{"formula": "L12 FeCu3", "sg": "Pm-3m, no. 221", "xc": "PBE", "remark": "not the ground state", "volume [Å³/atom]": 12}
{"formula": "Ni-Zn-In-Bi compound NiZnInBi", "sg": "P3m1, no. 156", "case": "(0001) biaxial strain, ε = +0.5%", "xc": "PBEsol", "volume [Å³/atom]": 20}
{"formula": "ordered Al0.5Ga0.5P", "sg": "P-4m2, no. 115", "xc": "GFN1-xTB (tight binding)", "volume [Å³/atom]": 22}
{"formula": "B2 nickel monoaluminide", "sg": "Pm-3m, no. 221", "xc": "r2SCAN", "volume [Å³/atom]": 12, "lab value": "volume 11.96 Å³/atom (diffraction)"}
{"formula": "BaSiO3 (barium metasilicate)", "sg": "Amm2, no. 38", "xc": "MACE-MPA-0 (machine-learned potential)", "volume [Å³/atom]": 14}
{"formula": "Au4C2Ge", "sg": "R3m, no. 160", "case": "pressurized to 3 GPa", "xc": "PET-OMat-S (machine-learned potential)", "volume [Å³/atom]": 16}
{"formula": "gamma-trilithium vanadate", "xc": "r2SCAN", "volume [Å³/atom]": 11, "lab value": "Li3VO4 (Pmn21): volume 10.65 Å³/atom (diffraction)"}
{"formula": "ZnLa2P2Te", "sg": "P-6m2", "case": "+1.5% biaxial strain in the (0001) plane", "xc": "PET-MAD-S 1.6 (machine-learned potential)", "volume [Å³/atom]": 34}
{"formula": "lithium bismuth iodide LiBiI4", "sg": "Imma, no. 74", "case": "(001) biaxial strain, ε = -0.5%", "xc": "PET-OMat-S (machine-learned potential)", "volume [Å³/atom]": 41}
{"formula": "gallium scandium aluminum oxide GaScAl2O6", "sg": "Imm2, no. 44", "xc": "PBEsol", "volume [Å³/atom]": 9}
{"formula": "magnesium zinc cadmium selenide Mg3Zn2Cd3Se8", "sg": "Pm, no. 6", "xc": "LDA", "volume [Å³/atom]": 25}
{"formula": "Os (osmium)", "sg": "P63/mmc, no. 194", "case": "pressurized to 5 GPa", "xc": "PBEsol", "volume [Å³/atom]": 14, "lab value": "Os (P63/mmc) at ambient pressure: volume 13.99 Å³/atom (diffraction)"}
{"formula": "2H-indium monoarsenide", "xc": "GFN1-xTB (tight binding)", "volume [Å³/atom]": 28, "lab value": "InAs (F-43m): volume 27.79 Å³/atom (diffraction)"}
{"formula": "strontium hafnium zirconium oxide Sr2HfZrO6", "sg": "Fm-3m, no. 225", "case": "pressurized to 5 GPa", "xc": "PBE", "volume [Å³/atom]": 14}
{"formula": "MgZn4S3Se2", "sg": "R3m, no. 160", "case": "+1.2% axial strain in the [1-100] direction", "xc": "PBE", "volume [Å³/atom]": 22}
{"formula": "AlVN2H", "sg": "P-6m2, no. 187", "case": "(0001) biaxial strain, ε = +1%", "xc": "PBEsol", "volume [Å³/atom]": 9}